DFT results

PBE0 run on CuPt-ordered AsIn2P, Pb_{In} center (next to 1 As and 3 P), 1 of 14 replaced (remark: doubtful) finished: total magnetization of the cell = 1 Bohr magnetons
PBEsol run on MgGeO3 (C2/m), neutral O vacancy (next to 1 Ge and 2 Mg), 30-atom cell finished: mean outward NN displacement Δr around the defect = 0.032 angstrom, maximum host-atom displacement Δr_max = 0.227 angstrom
r2SCAN+rVV10 run on MoSe2TaTe2 (P3m1) finished: cell parameter a = 3.501 angstrom, unit-cell parameter c = 13.63 angstrom
PBE run on dihafnium sulfide (Hf2S) (P6_3/mmc), (10-10) surface, 11.7 Å slab finished: mean NN distance = 2.586 angstrom, geometric slab thickness excluding atomic radii = 10.51 angstrom, shortest interatomic contact = 2.524 angstrom
MACE-MPA-0 (machine-learned potential) run on Ge2NiPt (Pmn2_1), (100) surface, 7.2 Å slab finished: surface energy σ = 1.14 J m-2
HSE06@PBE run on anti-CdCl2-type Cs2O (R-3m), (11-20) surface, 8.3 Å film finished: CBM depth below vacuum = 1.17 eV [measured: Cs2O (R-3m): electron affinity = 0.6 eV]
PBEsol run on AlB2-type niobium diboride (P6/mmm), C_{B} center, doped with 25% carbon and biaxially strained by +1.2% in the (0001) plane finished: mean density of states in a window of roughly ±0.4 eV centred on E_F = 0.401 states/eV per atom
HSE06@PBE run on alpha-germanium(II) selenide, 2D slab, N = 3 layers finished: CBM depth below vacuum = 3.43 eV [measured: GeSe (Pnma): electron affinity = 4.27 eV (ionisation energy less the band gap)]
rev-vdW-DF2 run on PbSe (Cmcm) finished: calculated energy band gap = 0.73 eV [measured: PbSe (phase not stated): band gap = 0.26 eV (direct, at L point)]
PBE run on Li2IrReO6 (R-3) finished: cell parameter a = 5.134 angstrom, unit-cell parameter c = 13.33 angstrom
LDA run on Ga2GeO7Si (Cm), (010) surface, 8.1 Å slab finished: ionization potential (IP) = 7.72 eV
PBE run on rutile HfO2 (P42/mnm), N substituting for O, 6.25% N finished: total magnetization of the cell = 1 Bohr magnetons, max. atomic spin moment m_s = 0.497 Bohr magnetons
PBE0@PBE run on silicon(IV) oxide (SiO2) (I4_1/amd), (100) surface, 3.5 Å slab finished: calculated smallest direct gap = 7.810 eV [measured: bulk SiO2 (P42/mnm): optical gap = 8.75 eV (single crystal, 290 K, optical absorption threshold)]
PBE+D3 run on O8Si3Sn (C2), neutral Va_{O} center (site 4 of 4), 24-atom cell, μ_i = μ_i(pure element) (remark: doubtful: it includes the strain energy of another functional's geometry) finished: ΔE_f = 3.35 eV
r2SCAN+rVV10 run on Ag2In3, (0001) film, about 12 Å thick, with Al for the outermost In finished: E_vac − E_F = 4.45 eV
WC run on beta-caesium chloride, S_{Cl} center, 1 of 16 replaced finished: total magnetization of the cell = 1 Bohr magnetons, max. atomic spin moment m_s = 0.904 Bohr magnetons
rev-vdW-DF2 run on GeS2Sn (Pmc2_1), 2D slab, N = 4 layers (remark: doubtful) finished: CBM depth below vacuum = 4.81 eV
PBEsol run on MgO2Zn (P-4m2), N_{O} center, 1 of 16 replaced finished: total magnetization of the cell = 1 Bohr magnetons, max. atomic spin moment m_s = 0.637 Bohr magnetons
LDA run on O1-cobalt(IV) oxide (P-3m1) (remark: doubtful: the pseudopotential, basis or grid may have caused an error) finished: magnetization M = 0.28 μB/atom
PBE+D3(BJ) run on SSeSn (Cm) finished: cell parameter a = 13.51 angstrom, unit cell dimension b = 3.756 angstrom, unit-cell parameter c = 8.825 angstrom, crystal density = 5.263 g cm⁻³, mean NN distance = 2.634 angstrom, angle between the a and c axes of the conventional cell = 103.9 degrees
SevenNet-l3i5 (machine-learned potential) run on CoIrSi4 (R-3m) finished: E_form = -0.50 eV per atom
PBEsol run on CoCu (P-6m2), (11-20) surface, 8.6 Å slab finished: mean density of states in a window of roughly ±0.2 eV centred on E_F = 1.096 states/eV per atom, spin polarization ratio near the Fermi energy = -66.06 %, max. atomic spin moment m_s = 1.851 Bohr magnetons
PBE run on Zr2CN (P4/mmm), (110) surface, 11.5 Å film finished: E_vac − E_F = 2.85 eV
PW91 run on NbV (Cmmm), (010) surface, 18.6 Å slab finished: mean density of states in a window of roughly ±0.2 eV centred on E_F = 1.503 states/eV per atom
r2SCAN run on TaNbC2 (P3), neutral Ta vacancy (site 2 of 3), 36-atom cell finished: mean density of states in a window of roughly ±0.4 eV centred on E_F = 0.297 states/eV per atom
PBEsol run on SnGe3 (P-4m2), neutral Sn-on-Ge antisite (next to 4 Ge), 32-atom cell finished: mean density of states in a window of roughly ±0.4 eV centred on E_F = 0.066 states/eV per atom
r2SCAN run on As2Ga4PSb (Pmm2) finished: calculated energy band gap = 0.67 eV
AM05 run on Co3Cu (Pm-3m) (remark: doubtful: it includes the strain energy of another functional's geometry) finished: E_form = 0.17 eV per atom
PBEsol run on GeSn (Pmma), (001) surface, film thickness: 18.5 Å, termination: H finished: E_vac − E_F = 4.45 eV
PET-OMat-S+D3(BJ) (machine-learned potential) run on CdS2Se2Zn3 (P3m1), (11-20) surface, 10.0 Å slab finished: surface energy σ = 0.45 J m-2
PBE run on germanium-IV, (110) surface, film thickness: 9.8 Å, termination: H (remark: doubtful: it includes the strain energy of another functional's geometry) finished: surface energy referenced to the bulk and molecular H2 = 0.440 J m-2
LDA run on Al2SSe (Pmn2_1), (100) surface, 3.7 Å slab finished: CBM depth below vacuum = 3.68 eV